Calculated properties

Formula, Space group, Case, Theory, Remark, Result, observed
intermetallic W2Mo, "P4/mmm, No. 123", -, DFT-r2SCAN, -, volume 15.8 A^3/atom, -
magnesium mercury telluride Mg3HgTe4, "P-43m, No. 215", -, WC, -, lowest zone-center optical phonon frequency (negative if imaginary) 30.19 1/cm, -
intermetallic HfZr3Au8, "Immm, No. 71", -, DFT-PBEsol, -, Debye temperature derived from elastic moduli 207.3 K, -
thallium copper indium chloride TlCu2InCl6, "R-3, No. 148", -, DFT-PBEsol, -, shear modulus (VRH average) 5.14 GPa; Young's modulus (Voigt–Reuss–Hill average) 14.32 GPa; elastic tensor component C11 37.82 GPa; elastic tensor component C12 19.67 GPa; elastic tensor component C13 19.60 GPa, -
titanium nitride Ti2N, "R-3m, No. 166", on the lattice of Hf2N, DFT-PBEsol, -, calculated E_g 0.00 eV, -
Sc2YN3, Cmcm, -, DFT-HSE06, -, volume 12.5 A^3/atom, -
WTaGeSi3, "P4mm, No. 99", -0.8% biaxial strain in the (100) plane, DFT-PBEsol, -, lowest zone-center optical phonon frequency (negative if imaginary) 137.6 1/cm, -
lead lanthanum sulfide Pb2LaS3, "P-3m1, No. 164", -, PET-OMat-S (machine-learned potential), without LO-TO splitting, top zone-centre optical mode 201 1/cm, -
intermetallic TiNbAu, "P4/nmm, No. 129", at 4 GPa, DFT-HSE06, -, average DOS within approximately ±0.2 eV of the Fermi level 0.689 states/eV per atom, -
titanium nitride TiN, "R3m, No. 160", -, DFT-HSE06, -, calculated E_g 0.00 eV, "TiN (rock-salt (B1), Fm-3m): band gap = 0 eV (a metal, no gap)"
gallium aluminum phosphide Ga2Al3P5, "I-4m2, No. 119", -, r²SCAN+SOC, -, formation enthalpy -0.66 eV/atom, -
BAl4PSb4, "R3m, No. 160", -, DFT-r2SCAN, -, lowest zone-center optical phonon frequency (negative if imaginary) 41.57 1/cm, -
BeZnPb2As4, I-42m, -, DFT (LDA), doubtful: it includes the strain energy of another functional's geometry, formation enthalpy 0.02 eV/atom, -
sodium tin fluoride Na2SnF6, "P-31m, No. 162", -, PET-MAD-S 1.6 (machine-learned potential), without LO-TO splitting, top zone-centre optical mode 570 1/cm, -
strontium ruthenium hydride Sr2RuH6, "Fm-3m, No. 225", +1% biaxial strain in the (001) plane, DFT-PBEsol, -, lowest zone-center optical phonon frequency (negative if imaginary) 130.5 1/cm; ⟨ε_∞⟩ 4.440; static refractive index n(0) averaged over directions 2.107; n_e − n_o -0.003, -
NiAs-type BaO, "P63/mmc, No. 194", -2% biaxial strain in the (11-20) plane, rigid-ion Morse (force field), -, volume 20.5 A^3/atom, -
In3Cu3SeS5, "P31m, No. 157", -, DFT-r2SCAN, -, elastic tensor component C33 131.1 GPa; elastic tensor component C44 14.98 GPa; Poisson's ratio ν_H in the Hill approximation 0.356; longitudinal sound velocity v_l (polycrystalline) 4.413 km s⁻¹; S-wave velocity of the polycrystalline material 2.085 km s⁻¹; Debye temperature derived from elastic moduli 249.9 K, -
yttrium lutetium nitride Y5LuN6, "C2/m, No. 12", -, DFT-PBEsol, doubtful: the gap is so narrow that the bands may be crossed or inverted, calculated minimum direct band gap 0.433 eV, -
GaCu2BS4, "I-42m, No. 121", -, DFT-r2SCAN, -, ρ 4.300 g/cm3; average nearest-neighbor distance 2.079 angstrom; a-axis length 4.993 angstrom; c 10.40 angstrom; avg. NN distance at the B site (4 neighbors) 1.957 angstrom, -
lithium lanthanum rhodium oxide Li2LaRhO4, "P2/m, No. 10", -, WC, -, calculated E_g 1.11 eV, -
Cs2KH6N3, Cm, -, mTASK, -, average electron effective mass 0.51 m₀, -
AlInSrTeSe3, "Aem2, No. 39", -, DFT-PBEsol, -, shear modulus (VRH average) 16.10 GPa; Young's modulus (Voigt–Reuss–Hill average) 40.80 GPa; ω_max(Γ) of the simulation cell 363.1 1/cm; alloy formation enthalpy from the P4/nbm parent compounds SrInAlTe4 and SrInAlSe4 12.91 meV per atom; Poisson's ratio ν_H in the Hill approximation 0.267; longitudinal sound velocity v_l (polycrystalline) 3.248 km s⁻¹, -
SnZnCu2SeS3, "Cm, No. 8", -, DFT-PBEsol, -, formation enthalpy -0.46 eV/atom, -
strontium lead oxide SrPbO3, "R-3, No. 148", -, SevenNet-0 (machine-learned potential), -, shear modulus (VRH average) 35.20 GPa; Young's modulus (Voigt–Reuss–Hill average) 93.87 GPa; elastic tensor component C11 157.5 GPa; elastic tensor component C12 87.16 GPa; elastic tensor component C13 61.17 GPa; elastic tensor component C33 124.9 GPa, -
intermetallic InZr6Al, "P4/mmm, No. 123", -, PET-OMat-S (machine-learned potential), -, elastic tensor component C44 61.40 GPa; Poisson's ratio ν_H in the Hill approximation 0.284; longitudinal sound velocity v_l (polycrystalline) 4.855 km s⁻¹; S-wave velocity of the polycrystalline material 2.667 km s⁻¹; Debye temperature derived from elastic moduli 317.4 K, -
Ti2PtPd, Cmmm, -, EAM (force field), -, lowest zone-center optical phonon frequency (negative if imaginary) 59.00 1/cm, -
PdCd3, Fmmm, -, PET-MAD-S 1.6 (machine-learned potential), -, volume 18.6 A^3/atom, -
zirconium sulfide Zr2S, "P63/mmc, No. 194", -, HSE12, -, calculated E_g 0.00 eV, -
gallium niobium oxide GaNbO4, "C2/m, No. 12", -, DFT-r2SCAN, -, a-axis length 12.49 angstrom; unit cell dimension b 3.795 angstrom; c 6.622 angstrom; ρ 5.040 g/cm3; average nearest-neighbor distance 1.883 angstrom; conventional unit cell angle β 107.9 deg, "a = 12.66, b = 3.792, c = 6.615 Å (diffraction, on the paper's own axes)"
cadmium aluminum telluride Cd3Al2Te6, "R3, No. 146", -, MACE-MPA-0 (machine-learned potential), -, volume 36.0 A^3/atom, -
A15 BiNb3, -, -, r²SCAN+rVV10, -, average DOS within approximately ±0.2 eV of the Fermi level 0.366 states/eV per atom, -
HfZn, P4/mmm, on the lattice of TiZn, WC, -, in-plane ρ_0 × λ (⊥ c) 5.320 10⁻¹⁶ Ω m²; ρλ along the c-axis 12.49 10⁻¹⁶ Ω m², -